When vanadium digermanide in P6₂22 ((112̄0) plane strained biaxially by +1.2%) is calculated with r2SCAN meta-GGA, the volume is 14.7 Å³ per atom.
We ran DFT (PBEsol) on Zr₄Pt₂NiPd in P1 and found that its volume is 18.1 Å³ per atom.
When BaMg₆Ag₄ in P6̄m2 is calculated with DFT (PBEsol), the volume is 22.2 Å³ per atom.
We ran vdW-DF2 on palladium diselenide in P6₃/mmc and found that its volume is 24.3 Å³ per atom. Measurements on PdSe2 (Pbca) find a volume of 21.20 Å³/atom (diffraction).
When ordered Cs₀.₅Rb₀.₅Br₀.₅I₀.₅ in P4/mmm (-2% strain applied along the [100] axis) is calculated with DFT (PBEsol), the volume is 48.3 Å³ per atom.
We ran DFT-LDA on ordered InP₀.₅As₀.₂₅Sb₀.₂₅ in Pmm2 and found that its volume is 27.7 Å³ per atom.
When Y2C3 in I-43d (+2.4% uniaxial strain along [001]) is calculated with DFT (PBEsol), the volume is 13.6 Å³ per atom.
When Pb₂BiTaO₆ in P4/mmm (at 6 GPa) is calculated with r2SCAN meta-GGA, the volume is 14.6 Å³ per atom.
We ran r2SCAN meta-GGA on Sn4Pb2STe5 in P3m1 and found that its volume is 31.8 Å³ per atom.
We ran DFT (PBEsol) on Ag₃Sn in Fm3̄m and found that its volume is 18.3 Å³ per atom. In experiments on Ag3Sn (Pmmn), the volume is 18.49 Å³/atom (diffraction).
We ran r2SCAN meta-GGA on Mg2C in Fm-3m (-2% uniaxial strain along [111]) and found that its volume is 13.1 Å³ per atom.
When pyrite-type GeN₂ is calculated with r2SCAN meta-GGA, the volume is 8.6 Å³ per atom.